Calculated properties

GW (G0W0 from PBE) gives GeHfO4 (Cmmm, no. 65) (+2% biaxial strain in the (001) plane) a calculated band gap of 3.4 eV. PW91 gives Cu6TeSe5 (P3m1) (+2% biaxial strain in the (0001) plane) a calculated band gap of 0.0 eV. HSE06@PBE predicts that alpha-BeO4S (at 4 GPa) has a calculated band gap of 9.2 eV. DFT-PBEsol predicts that Ga5InN6 (Cm, no. 8) (+1.5% biaxial strain in the (001) plane) has a calculated band gap of 1.2 eV. DFT-HSE06 gives HfO8SnZr2 (Pmm2, no. 25) (on the lattice of HfZr2TiO8) a calculated band gap of 4.1 eV. PBE0@PBE gives HfO3Sr (Pnma, no. 62) a calculated band gap of 6.8 eV. When HfO3Sr (Pnma) is measured, the band gap is 6.1 eV (film, spectroscopic ellipsometry). DFT (LDA) gives Si2TiZr (Pmmm, no. 47) a calculated band gap of 0.0 eV. DFT-PBEsol predicts that Ba2H3NO6 (P-62m) (+3.6% biaxial strain in the (0001) plane) has a calculated band gap of 2.9 eV. DFT-PBEsol gives YSc2Ga2N5 (R-3m) (on the lattice of YSc2In2N5) a calculated band gap of 1.0 eV. HSE06@PBE predicts that BiMg2Rb2Sb (P4mm, no. 99) (+2% uniaxial strain along [001]) has a calculated band gap of 1.1 eV. DFT (LDA) predicts that Cs2I6Sn double perovskite (-3% biaxial strain in the (001) plane) has a calculated band gap of 0.0 eV. DFT-r2SCAN gives CSi11 (Pmm2) a calculated band gap of 0.0 eV.